Calculated properties

AgCN (R3m) was studied in an optimally tuned hybrid with spin-orbit coupling, where its calculated band gap equals 5.46 eV.
The (10-10) surface of Gd2Ru3Al (P63/mmc) was studied in DFT (r2SCAN), where its surface energy equals 1.75 J/m2.
The (20-21) surface of NiAs-type ScTe (P63/mmc) was studied in DFT (r2SCAN), where its surface energy equals 0.74 J/m2.
The (010) surface of HgCd2S3 (Cmc21) was studied in DFT (r2SCAN), where its surface energy equals 0.34 J/m2.
Within hybrid DFT (HSE06), Mg2GaSbN4 (Pmn21) is found to have a lattice thermal conductivity along a at 300 K by the Boltzmann equation in HSE06 of 76.89 W/(m K), a lattice thermal conductivity along b at 300 K by the Boltzmann equation in HSE06 of 50.38 W/(m K), a lattice thermal conductivity along c at 300 K by the Boltzmann equation in HSE06 of 62.97 W/(m K), a free path beyond which half of the heat is carried at 300 K by the Boltzmann equation in HSE06 of 336.3 nm, a mean lattice thermal conductivity with one isotope of each element at 300 K by the Boltzmann equation in HSE06 of 66.42 W/(m K) and a share of the heat-carrying phonons' scattering that is by four-phonon collisions at 300 K by the Boltzmann equation in HSE06 of 2.4 %.
LiZn2InTe4(1 0 1) (No. 121) was studied in r2SCAN+rVV10, where its surface energy equals 0.48 J/m2.
natisite-type Li2TiGeO5 was studied in DFT (r2SCAN), where its energy of formation equals -2.53 eV/atom.
Sc8InSe4 (No. 87) was studied in DFT (r2SCAN), where its density equals 4.46 g/cm³, its energy above competing phases equals 155 meV/atom, its cohesive energy equals 4.53 eV/atom and its states at Fermi level equals 0.54 per eV per atom.
In3AsTe6 (No. 2) was studied in hybrid DFT (HSE06), where its complexity factor of the electrons in HSE06 equals 1.9, its electron mass in HSE06, in the lightest direction equals 0.24 mₑ, its electron mass in HSE06, in the heaviest direction equals 0.88 mₑ, its least vertical distance from the electrons' band to the next, near its edge, in HSE06 equals 0.12 eV, its assured complexity factor of the electrons in HSE06 equals 1.9 and its assured density-of-states mass of the electrons in HSE06 equals 0.55 mₑ.
Within hybrid DFT (HSE06), WTeSe (No. 164) is found to have a calculated band gap of 1.14 eV.
TlCrP2O7 (P21/c) was studied in r2SCAN+U (remark: without scattering by spins), where its lattice thermal conductivity along a at 300 K by the Boltzmann equation in r2SCAN+U equals 1.25 W/(m K), its lattice thermal conductivity along b at 300 K by the Boltzmann equation in r2SCAN+U equals 1.37 W/(m K), its lattice thermal conductivity along c at 300 K by the Boltzmann equation in r2SCAN+U equals 1.61 W/(m K), its lattice thermal conductivity in its best direction at 300 K by the Boltzmann equation in r2SCAN+U equals 1.61 W/(m K) and its mean lattice thermal conductivity with one isotope of each element at 300 K by the Boltzmann equation in r2SCAN+U equals 1.41 W/(m K).
KGaSb4 (Pnma) was studied in hybrid DFT (HSE06), where its calculated band gap equals 0.76 eV.
Pd3Te8 (No. 148) was studied in r2SCAN+rVV10, where its shear modulus equals 32 GPa and its Young's modulus equals 83 GPa.
Within DFT (r2SCAN), HfZrO(0 1 1) (No. 14) is found to have a work function of 2.75 eV.
Measurements on Ba2MnWO6 (Fm-3m) find a highest zone-centre phonon of 810 cm⁻¹ (powder, Raman). double perovskite barium manganese tungstate was studied in hybrid DFT (HSE06), where its highest vibration at Γ, without the longitudinal shift, in HSE06 equals 835 cm⁻¹, its strength of the strongest infrared line in HSE06 equals 3631 km/mol per formula unit, its strength per volume of all the infrared lines in HSE06 equals 78.78 km/mol per Å³ and its share of the strongest infrared line in the strength of all, in HSE06 equals 33 %.
In experiments on BiCuS2 (Pnma), the density is 6.38 g/cm³ (emplectite, 298 K). emplectite BiCuS2 was studied in DFT (r2SCAN), where its density equals 6.35 g/cm³, its energy above competing phases equals -10 meV/atom and its cohesive energy equals 3.38 eV/atom.
Sr2Sb2O7 (Imma) was studied in hybrid DFT (HSE06), where its energy of formation equals -2.15 eV/atom.
Within DFT (r2SCAN), MnFe4Ga(11-20) (No. 156) is found to have a work function of 4.46 eV.
Within DFT (r2SCAN), Ba2Pd2Sn (No. 43) is found to have a volume of 28.6 Å³/atom.
Within DFT (r2SCAN), Pr3Pd2PtAl3 (No. 189) is found to have a volume of 21.5 Å³/atom.
Tl2Mn3F8 (No. 12) was studied in r2SCAN+U, where its bulk modulus equals 38 GPa.
Within DFT (r2SCAN), Ta7(P2O7)8 (No. 2) is found to have a volume of 13.9 Å³/atom.
BaLa2O4 (Fd-3m) was studied in r2SCAN's bands fitted to HSE06's (with spin-orbit coupling), where its band gap of the bands used, in HSE06 with spin-orbit coupling equals 4.81 eV.
AgCd2AlSe4(1 0 1) (No. 121) was studied in DFT (r2SCAN), where its ionization energy equals 5.78 eV.